DFT results

tetragonal AgCdFSe (space group P4/nmm) (at the lattice parameters of AgPbSeF) was studied in DFT-LDA, where its density of states within about 0.2 eV of the Fermi energy equals 0.175 states/eV per atom. tetragonal CuRh (space group P4/nmm) was studied in MS0, where its density of states within about 0.2 eV of the Fermi energy equals 0.811 states/eV per atom and its mean Fermi speed equals 3.299 10⁵ m/s. hexagonal B2Co3Y (space group P6/mmm) (P = 20 GPa) was studied in WC, where its density of states within about 0.2 eV of the Fermi energy equals 0.488 states/eV per atom. ZrTaTi2 (space group Fm-3m) was studied in TM, where its density of states within about 0.2 eV of the Fermi energy equals 2.062 states/eV per atom and its mean Fermi speed equals 2.873 10⁵ m/s. ScPdCuZn (space group F-43m) was studied in DFT-LDA, where its density of states within about 0.2 eV of the Fermi energy equals 0.542 states/eV per atom and its mean Fermi speed equals 5.946 10⁵ m/s. ε-triiron nitride was studied in OFR2, where its density of states within about 0.2 eV of the Fermi energy equals 0.700 states/eV per atom, its degree of spin polarisation around EF equals -45.01 % and its maximum atom-resolved spin moment equals 2.082 Bohr magnetons. Measurements on it find an ordered moment of 2 μB (powder, for Fe, SQUID magnetometry). Ag3Pt5 (space group Amm2) was studied in hybrid DFT (HSE06) (remark: doubtful), where its density of states within about 0.2 eV of the Fermi energy equals 0.426 states/eV per atom. hexagonal platinum (space group P6_3/mmc) was studied in hybrid DFT (HSE06), where its density of states within about 0.2 eV of the Fermi energy equals 1.151 states/eV per atom and its mean Fermi speed equals 4.947 10⁵ m/s. orthorhombic ordered Mg0.6Zn0.2Cd0.2 (space group Imm2) (P = 2 GPa) was studied in HSEsol, where its density of states within about 0.2 eV of the Fermi energy equals 0.250 states/eV per atom. Within DFT (PBEsol), rhombohedral Si5Zn3 (space group R-3m) is found to have a density of states within about 0.2 eV of the Fermi energy of 0.347 states/eV per atom, a C11 of 97.29 GPa, a C12 of 68.05 GPa, a C13 of 81.59 GPa, a C33 of 163.4 GPa and a C44 of 46.88 GPa. Within DFT (r2SCAN), triclinic AgBrCaI5 (space group P1) (at the lattice parameters of SrAgI5Br) (remark: doubtful: it relaxed to a cell whose proportions differ from the given one's by over 8%) is found to have a density of states within about 0.2 eV of the Fermi energy of 0.522 states/eV per atom. rhombohedral Al4As3InN2 (space group R3m) (at the lattice parameters of InGa4N2As3) was studied in TASK, where its density of states within about 0.2 eV of the Fermi energy equals 0.058 states/eV per atom. Within DFT (PBEsol), rhombohedral BNb2 (space group R3m) (at the lattice parameters of Zr2B) is found to have a density of states within about 0.2 eV of the Fermi energy of 0.891 states/eV per atom. rhombohedral ordered Ge0.25Si0.75 (space group R-3) was studied in vdW-DF-C09, where its density of states within about 0.2 eV of the Fermi energy equals 0.100 states/eV per atom. tetragonal CuHfSc2 (space group P4/mmm) was studied in DFT (r2SCAN), where its density of states within about 0.2 eV of the Fermi energy equals 1.030 states/eV per atom and its mean Fermi speed equals 2.775 10⁵ m/s. tetragonal PdPtTiZn (space group I-4m2) (at the lattice parameters of ScPtPdZn) was studied in optB88-vdW, where its density of states within about 0.2 eV of the Fermi energy equals 0.678 states/eV per atom and its mean Fermi speed equals 2.170 10⁵ m/s.